Computed values

Compound & Space group & Functional & Remark & Volume [A^3/atom] & experiment \\
\hline
SrCa$_2$Nb$_3$O$_9$ & P$\bar{3}$m1 & r²SCAN & - & 12.9 & - \\
YAgSe$_2$ & P$\bar{4}$2$_1$m & SevenNet-0+D3(BJ) (machine-learned potential) & - & 23.9 & - \\
HfNbNiSi2 & C2/m & PBEsol & - & 14.6 & - \\
AuSnInSe$_3$ & Cmcm & PBEsol & - & 24.9 & - \\
Y$_6$CoSb$_2$ & P$\bar{6}$2m & SOGGA11 & - & 28.2 & - \\
Au$_2$SiO$_3$ & Cc & LDA & doubtful: it relaxed to a cell whose proportions differ from the given one's by over 8% & 13.3 & - \\
roterbärite (CuPdBiSe$_3$) & - & PBEsol & - & 21.9 & volume 22.66 Å³/atom (diffraction) \\
La$_3$Sc$_3$As$_2$S & Cm & optB88-vdW & - & 25.7 & - \\
rock-salt thulium antimonide & - & r²SCAN & - & 29.9 & volume 29.65 Å³/atom (diffraction) \\
NiCu2Sn4 & C2/m & r2SCAN+rVV10 & - & 18.7 & - \\
BaCuSe$_2$ & P4/nmm & MACE-MPA-0 (machine-learned potential) & - & 26.3 & - \\
Nb$_4$CuGaC$_2$ & P$\bar{6}$m2 & PBEsol & - & 13.9 & - \\
LaH2F & P63mc & PET-MAD-S 1.6 (machine-learned potential) & - & 12.6 & - \\
Fe$_3$Pd$_5$ & Cmmm & EAM (force field) & - & 13.7 & - \\
KTlAu$_2$I$_4$ & I222 & r²SCAN & - & 39.5 & - \\
Mg$_2$Cd$_4$S$_2$Te$_3$Se & C2 & LDA & - & 22.9 & - \\
Ga$_4$N$_3$P & R3m & PBEsol & - & 13.3 & - \\
Cd$_5$OS$_4$ & I$\bar{4}$m2 & r²SCAN & - & 23.1 & - \\
Sr$_2$GeAsSb & P$\bar{1}$ & r2SCAN+D3(BJ)-ATM & - & 31.5 & - \\
MgHf$_3$Ti$_2$Ni$_6$ & Immm & MACE-MPA-0 (machine-learned potential) & - & 15.2 & - \\
Ta$_3$NbIr$_5$ & Imm2 & PBEsol & - & 15.6 & - \\
Mo$_6$NiRh & Pm$\bar{3}$ & PET-OMat-S (machine-learned potential) & - & 14.9 & - \\
Ta$_3$NbW$_5$ & Imm2 & r2SCAN+D3(BJ)-ATM & - & 16.6 & - \\
Li$_3$PdGa$_2$Al$_3$ & P$\bar{6}$2m & HSE06 & - & 15.5 & - \\
BaPd$_2$Ga & R$\bar{3}$m & PET-OMat-S (machine-learned potential) & - & 24.4 & - \\
Fe2PdNi & I4/mmm & MACE-MPA-0 (machine-learned potential) & - & 12.7 & - \\
Sb$_3$Se$_2$S & P1 & rev-vdW-DF2 & - & 28.1 & - \\
MnV$_3$Cr$_3$Ru & Pmmm & OFR2 & - & 12.0 & - \\
Nb$_8$Se$_3$S & I4mm & GFN1-xTB (tight binding) & doubtful: it relaxed to a cell whose proportions differ from the given one's by over 8% & 17.3 & - \\
Ni2AuSn2Sb2 & R-3m & r²SCAN & - & 20.2 & - \\
Cu$_2$ZnSnSe$_2$Te$_2$ & Fmm2 & PET-MAD-S 1.6 (machine-learned potential) & - & 25.9 & - \\
La$_5$IrGa$_2$ & Pbam & PBEsol & - & 28.2 & - \\